| crystal | space group | case | method | remark | result | measured |
|---|---|---|---|---|---|---|
| trigonal AlGa₂In₃P₆ | P31m | - | SCAN | - | volume per atom 22.8 A^3/atom | - |
| orthorhombic Br₄GaLi | Cmmm | - | PBE+D3(BJ) | doubtful | average ε_∞ 4.723; n_avg (long-wavelength limit, mean over directions) 2.173 | - |
| trigonal Ge₂NiZn | P3̄m1 | lattice fixed to that of NiZnSn₂ | PBEsol | - | mean NN distance 2.516 angstrom; mean distance between the germanium site and the 6 closest atoms 2.731 angstrom | - |
| trigonal Ba₃O₉SrTa₂ | P3̄m1 | +2% biaxial strain parallel to (112̄0) | SevenNet-l3i5 (machine-learned potential) | - | volume per atom 16.6 A^3/atom | unstrained Ba3O9SrTa2 (P63/mmc): volume = 16.34 Å³/atom (diffraction) |